crystal & space group & experimental value & method & vibrationally corrected r²SCAN volume at room temperature [Å3/atom] \\
\hline
MgS & F-43m & MgS (Fm-3m): volume = 17.61 Å³/atom (diffraction) & r2SCAN, at 300 K with vibrations & 22.87 \\